Calculated properties

Crystal; Space group; Case; Method; Remark; Result; observed
Bi4Se3O4; No. 38; under biaxial strain of -3.6% in the (010) plane; SevenNet-0 (machine-learned potential); -; "energy relative to the unstrained cell 16.82 meV/atom; mean in-plane stress, positive in tension -3.839 GPa"; -
Fe7Al2; No. 164; under biaxial strain of +2.4% in the (0001) plane; PBEsol+DMFT; -; "largest lasting moment of a d shell in the paramagnet 2.358 μB; largest instantaneous moment of a d shell 2.639 μB"; -
NaAcPH; No. 129; -; HSE06; -; computed smallest direct gap 1.750 eV; -
BaPdInAl; No. 160; -; HSEsol+SOC; -; volume 26.5 Å³/atom; -
HfRuTiSi2; I-4m2; -; HSE06; -; "elastic constant C33 325.0 GPa; elastic constant C44 70.74 GPa; Poisson's ratio (Hill average) 0.343; longitudinal speed of sound in a polycrystal 5.776 km/s; transverse speed of sound in a polycrystal 2.824 km/s; elastic Debye temperature 377.5 K"; -
lithium metatitanate (Li2TiO3); No. 65; -; SCAN+rVV10; -; volume 9.1 Å³/atom; Li2TiO3 (C2/c): volume = 8.86 Å³/atom (diffraction)
Ga5AlSb6; C222; -; PBEsol; -; "shear modulus (Hill average) 30.93 GPa; Young's modulus (Hill average) 77.54 GPa; Poisson's ratio (Hill average) 0.253; Vickers hardness (empirical estimate) 4.671 GPa; longitudinal speed of sound in a polycrystal 4.185 km/s"; -
Mn2CoZn; No. 99; under biaxial strain of +0.75% in the (100) plane; PET-OMat-S (machine-learned potential); without LO-TO splitting; highest zone-center phonon frequency 239 cm-1; -
Cs2PdF6; No. 164; at 20 GPa; PBEsol; -; static dielectric constant 5.2; -
calcium disulfide (CaS2); No. 15; -; PBEsol; -; "hole mass (harmonic mean over directions) 0.976 m_e; shear modulus (Hill average) 25.50 GPa; Young's modulus (Hill average) 65.81 GPa; Poisson's ratio (Hill average) 0.290; longitudinal speed of sound in a polycrystal 5.654 km/s"; -
ordered AgGaS1.5Se0.5; No. 160; -; rVV10; -; computed band gap 0.00 eV; -
B2NP; P3m1; +3% biaxial strain in the (10-10) plane; LDA; -; volume 9.0 Å³/atom; -